First-principles data

trigonal PdRu$_{6}$Sn$_{4}$ (space group P3m1) was studied in MACE-MPA-0 (machine-learned potential), where its volume equals 17.2 Å³ per atom.
Within r2SCAN, orthorhombic chromium ditelluride (CrTe$_{2}$) (space group Pnnm) (-0.5% biaxial strain parallel to (001)) (remark: not the ground state) is found to have a volume of 25.3 Å³ per atom.
tetragonal Pb$_{2}$PtO$_{2}$F$_{2}$ (space group I4/mmm) was studied in SevenNet-l3i5 (machine-learned potential) (remark: without LO-TO splitting), where its highest zone-center phonon frequency equals 554 cm⁻¹.
trigonal SrCu$_{2}$SnSb$_{2}$ (space group P-3m1) was studied in r2SCAN, where its lattice constant a equals 4.473 Å, its lattice constant c equals 8.600 Å, its density equals 6.428 g/cm³ and its mean distance to the nearest neighbour equals 2.828 Å.
Experimentally, VCo2Ga (Fm-3m) has a saturation moment per atom of 0.48 μB. tetragonal VCo$_{2}$Ga (space group P4/mmm) (ordered, space group P4/mmm, 67% unlike pairs) was studied in PBEsol, where its net magnetic moment equals 0.49 μB per atom.
cubic Cs$_{2}$PbF$_{6}$ (space group Fm-3m) was studied in r2SCAN (remark: doubtful), where its hole mass (harmonic mean over directions) equals 6.443 m_e.
rhombohedral LiBrI6 (space group R-3m) was studied in PBEsol, where its volume equals 43.8 Å³ per atom.
Within AM05, Bi2Se2Te (space group I4/mmm) is found to have a density of states within about 0.2 eV of the Fermi level of 0.353 states/eV per atom.